Simulation summary

According to PBE0@PBE, the (1 1 0) face of zinc-blende SiGe (7.8 Å layer with hydrogen surface passivation) has a calculated bandgap energy of 2.49 eV. As measured, Si0.5Ge0.5 (alloy, amorphous) has an optical gap of 1.43 eV (film, hydrogenated a-Si,Ge:H, about 50 at.% Ge, magnetron sputtered, Tauc plot).
At the GGA-PBE level, the (100) surface of NaScZn4N4 (P2/m) (5.8 Å film) shows a calculated bandgap energy of 1.15 eV.
At the GGA-PBE level, Pd3K2Te4 (Fddd) shows a calculated bandgap energy of 0.35 eV.
According to HSEsol, corundum-type In2O3 has a calculated bandgap energy of 2.61 eV. In experiments on In2O3 (R-3c), the band gap is 3.0 eV (corundum type, approximate).
According to r2SCAN+D3(BJ), a two-dimensional crystal of BiAgAsCl (R3m) (1 layer thick) has a calculated bandgap energy of 0.58 eV.
According to HSE06@PBE, WMoS2Se2 (Cm) has a calculated bandgap energy of 1.24 eV. Experiment gives WMoS2Se2 (alloy, P63/mmc) an optical gap of 1.74 eV (nanostructure, UV-Vis absorbance).
At the GGA-PBEsol level, the (1 0 0) face of CuLiBr2 (Pmn21) (4.0 Å thin film) shows a calculated bandgap energy of 2.56 eV.
According to GGA-PBEsol, ZrHfO4 (Pc) has a calculated bandgap energy of 3.94 eV.
At the HSE06@PBE level, the (1 1 0) face of HfSiO4 (F-43m) (11.7 Å thin film) shows a calculated bandgap energy of 2.57 eV. In experiments on bulk HfSiO4 (amorphous), the band gap is 6.0 eV.
According to GGA-PBE, FeSO4F (C2/c) (remark: not the ground state) has a calculated bandgap energy of 0.59 eV.
At the GGA-PBEsol level, a slab model of the (10-11) surface of CdMg3 (thickness t ≈ 7 Å) shows a calculated bandgap energy of 0.00 eV.
According to rev-vdW-DF2, a two-dimensional crystal of Mo2SeTe3 (Pmn21) (2-layer) has a calculated bandgap energy of 0.87 eV.
At the HSE06@PBE level, the (010) surface of MgHf2O5 (Cmcm) (10.4 Å film) shows a calculated bandgap energy of 5.20 eV.
According to GGA-PBE, the (11-20) face of SnNaP (P63mc) (5.9 Å thin film) has a calculated bandgap energy of 0.99 eV. Experimentally, bulk SnNaP (P63mc) has a band gap of 0.95 eV (powder, diffuse reflectance).
According to PBE0@PBE, a two-dimensional crystal of SnGeSe2 (Pmc21) (3-layer) has a calculated bandgap energy of 1.64 eV.
According to HSE, the (0001) face of t-Te (11.9 Å thin film) has a calculated bandgap energy of 0.44 eV. Experimentally, bulk Te (P3221) has a band gap of 0.33 eV.
At the r2SCAN+rVV10 level, GaInBi4Sb2Te12 (Pm) shows a calculated bandgap energy of 0.00 eV.
According to revTPSS, the (1 1 0) face of Si (5.8 Å layer with hydrogen surface passivation) has a calculated bandgap energy of 1.51 eV. As measured, bulk Si (diamond, Fd-3m) has a band gap of 1.11 eV (298 K).
At the GGA-PBE level, SiGe3O8 (P3) shows a calculated bandgap energy of 3.46 eV.
According to PBE0@PBE, the (1 0 0) face of cristobalite-type AlPO4 (I-4) (10.2 Å thin film) has a calculated bandgap energy of 6.42 eV. In experiments on bulk AlPO4 (phase not stated), the optical gap is 8.1 eV.
According to GGA-PBEsol, Ni3CoGeSi3 (Pm) has a calculated bandgap energy of 0.00 eV.
At the GGA-PBE level, Sn3ZrGeC3 (R3m) shows a calculated bandgap energy of 0.81 eV.
According to GW (G₀W₀@PBEsol), CuAu-ordered Ga2AsP (P-4m2) has a calculated bandgap energy of 1.50 eV. Experimentally, GaP0.5As0.5 (alloy, F-43m) has a band gap of 2.05 eV.
According to r²SCAN, the (11-20) face of MoP (P63/mmc) (4.8 Å thin film) has a calculated bandgap energy of 0.00 eV. Measurements on bulk MoP (P-6m2) find a band gap of 0 eV (a metal, no gap).